crystal, space group, system, functional, remark, result, lab value
Cd4AsSe2I, "I-42m, no. 121", -, PET-OMat-S+D3(BJ) (machine-learned potential), -, lowest optical phonon frequency at Γ (imaginary shown as negative) 29.02 1/cm, -
ScAuIn intermetallic, "P-6m2, no. 187", -, PBEsol, without LO-TO splitting, highest-frequency Γ mode without LO–TO splitting 194 1/cm, -
HfAu2Al intermetallic, "P63/mmc, no. 194", "(10-10) surface, 3.8 Å film", MACE-MPA-0 (machine-learned potential), -, surface energy per unit area 1.51 J m⁻², -
Pd3Ge4, R-3m, "(11-20) surface, 9.8 Å film", r2SCAN, -, mean density of states in a window of roughly ±0.2 eV centred on E_F 0.344 states/eV per atom, -
Zr3NiCu2Al3 intermetallic, "P31m, no. 157", "neutral copper-on-zirconium antisite, 27-atom cell", r2SCAN, -, mean density of states in a window of roughly ±0.4 eV centred on E_F 0.540 states/eV per atom, -
hafnium rhodium arsenide (HfRhAs), "Pnma, no. 62", "(0 0 1) surface, 11.3 Å film", r²SCAN+SOC, doubtful: it includes the strain energy of another functional's geometry, surface energy per unit area 2.13 J m⁻², -
Ti2ZnO, P21/m, "neutral Zn vacancy, 32-atom cell", PBEsol, doubtful: it relaxed to a cell whose proportions differ from the given one's by over 8%, mean density of states in a window of roughly ±0.4 eV centred on E_F 0.737 states/eV per atom, -
yttrium scandium indium nitride (YSc4InN6), "Pm, no. 6", "zirconium dopant on a scandium site (site 2 of 4), 1 in 16", PBEsol, -, substitutional energy -0.10 eV, -
Y2SbTe, R-3m, "(11-20) surface, 6.5 Å film", PET-OMat-S (machine-learned potential), -, surface energy per unit area 0.90 J m⁻², -
ZrCuGa intermetallic, "Pnma, no. 62", "iron dopant on a copper site, 1 in 8", PBEsol, -, substitutional energy 0.14 eV, -
hexagonal magnesium diboride, -, -, HSEsol, -, mean density of states in a window of roughly ±0.4 eV centred on E_F 0.190 states/eV per atom, -
scandium titanium tin nitride (Sc2TiSnN), "P4/mmm, no. 123", -, SevenNet-l3i5 (machine-learned potential), -, enthalpy of formation -1.19 eV atom⁻¹, -
Ag2TeS2Se, Cmc21, "(010) surface, 12.6 Å film", r2SCAN, -, surface energy per unit area 0.03 J m⁻², -
zinc cadmium selenide (Zn3CdSe8), "R-3, no. 148", -, PBEsol, -, bulk modulus 66 GPa, -
distrontium divanadate (Sr2V2O7), "C2/m, no. 12", -, HSE06, -, calculated band gap E_g 5.01 eV, "Sr2V2O7 (P-1): band gap = 2.97 eV (powder, UV-visible absorption edge)"
VZnGa2 intermetallic, "I-4m2, no. 119", -, LDA, doubtful: it includes the strain energy of another functional's geometry, enthalpy of formation -0.17 eV atom⁻¹, -
rubidium silver oxide (RbAgO2), "Cmcm, no. 63", "nitrogen dopant on an oxygen site, 1 in 16", HSEsol, -, calculated maximum bandgap in the neighbourhood of the Fermi energy 2.832 eV; calculated ε(lowest unoccupied) − ε(highest occupied) 2.832 eV; net μ_spin per cell 1 μB; largest atomic spin magnetic moment 0.806 μB, -
TiPt8 intermetallic, "I4/mmm, no. 139", "(1 0 0) surface, 8.3 Å film", r2SCAN, -, average nearest-neighbor distance 2.691 Å; film thickness (nucleus to nucleus) 6.888 Å; closest atom–atom distance 2.660 Å, -
Zr4CSb2As, -, "slab cut parallel to the (11-20) plane, about 7 Å thick, with Bi for the outermost Sb", r2SCAN, -, mean density of states in a window of roughly ±0.2 eV centred on E_F 0.574 states/eV per atom, -
Cd2Hg8S5Se5, "Cm, no. 8", "antimony dopant on a selenium site (site 2 of 5), 10% Sb", TM, doubtful, net μ_spin per cell 0.121 μB; largest atomic spin magnetic moment 0.025 μB, -
indium gallium aluminum phosphide (In3GaAl3P7), "R3m, no. 160", "magnesium dopant on an indium site (site 1 of 3), 1 in 9", HSE06, -, substitutional energy 0.43 eV, -
yttrium rhodium silicide (Y2RhSi2), "C2/m, no. 12", "silver dopant on a rhodium site, 1 in 6", PBEsol, -, substitutional energy 1.67 eV, -
Rh2CuAl intermetallic, "Fm-3m, no. 225", "(1 1 0) surface, 10.4 Å film", r²SCAN+D3(BJ), -, surface energy per unit area 2.57 J m⁻², -
Cu2HgSiSeTe3, Cm, -, r2SCAN, -, length of lattice vector a 8.556 Å; b lattice parameter 8.584 Å; unit cell dimension c 7.162 Å; ρ_calc 6.380 g/cc; average nearest-neighbor distance 2.493 Å; conventional unit-cell parameter β 126.0 degrees, -
silver thallium oxide (AgTlO2), "R-3m, no. 166", "(11-20) surface, 3.4 Å film", MGGAC, -, EA 4.65 eV, -
magnesium ruthenium rhodium silicide (MgRuRhSi), "F-43m, no. 216", "tin dopant on a silicon site, 1 in 8", r²SCAN-L, doubtful: it includes the strain energy of another functional's geometry, substitutional energy 0.97 eV, -
yttrium gold aluminum silicide (Y3AuAl3Si2), "P-62m, no. 189", -, mBEEF, -, mean density of states in a window of roughly ±0.2 eV centred on E_F 0.475 states/eV per atom, -
Ta3Mo13 intermetallic, "Amm2, no. 38", "hafnium dopant on a tantalum site (site 1 of 2), 1 in 6", vdW-DF2, -, mean density of states in a window of roughly ±0.4 eV centred on E_F 0.562 states/eV per atom, -
TiWSi, Pnma, "neutral Si-on-W antisite, 24-atom cell, from the pure elements", r²SCAN+SOC, -, defect formation enthalpy ΔH_f 1.20 eV, -
La3Rh2In3 intermetallic, "P31m, no. 157", "cadmium dopant on an indium site, 1 in 9", PET-OMAD-S (machine-learned potential), -, substitutional energy 0.25 eV, -
SnGe7C2, "I-4m2, no. 119", -, r2SCAN, -, mean density of states in a window of roughly ±0.4 eV centred on E_F 0.210 states/eV per atom, -
cesium sodium tungsten fluoride (Cs2NaWF6), "Fm-3m, no. 225", "neutral sodium interstitial, 30-atom cell, from the pure elements", r²SCAN+D3(BJ), -, defect formation enthalpy ΔH_f 1.30 eV, -